Simulation summary

r2SCAN0 gives delta-yttrium sulfide (r2SCAN-optimized structure) a calculated lowest direct bandgap of 3.33 eV. When it is measured, the band gap is 2.58 eV (monoclinic).

B3LYP gives Zn4Si2O7(OH)2·H2O in Imm2 a calculated lowest direct bandgap of 5.59 eV.

r2SCAN predicts that tetragonal CsAuI3 perovskite in I4/mmm has a calculated lowest direct bandgap of 0.81 eV. Experimentally, CsAuI3 (I4/mmm) has a band gap of 1.31 eV.

r2SCAN+D4 gives spinel iron chromite a calculated lowest direct bandgap of 0.73 eV. Experiment gives FeCr2O4 (Fddd) a band gap of 2.5 eV (single crystal, 10 K, optical conductivity onset from reflectivity).

vdW-DF3-opt2 predicts that ferruccite (sodium tetrafluoroborate) in Cmcm has a calculated lowest direct bandgap of 8.21 eV.

r2SCAN+D3 gives gallium nitride a calculated lowest direct bandgap of 2.41 eV. In experiments on it, the band gap is 3.44 eV (wurtzite, 300 K).

evGW0 gives AgTaO3 in R3c (on the r2SCAN structure) a calculated lowest direct bandgap of 4.12 eV.

r2SCAN0 predicts that tetragonal europium orthovanadate in I4$_1$/amd (r2SCAN-optimized structure) has a calculated lowest direct bandgap of 4.86 eV.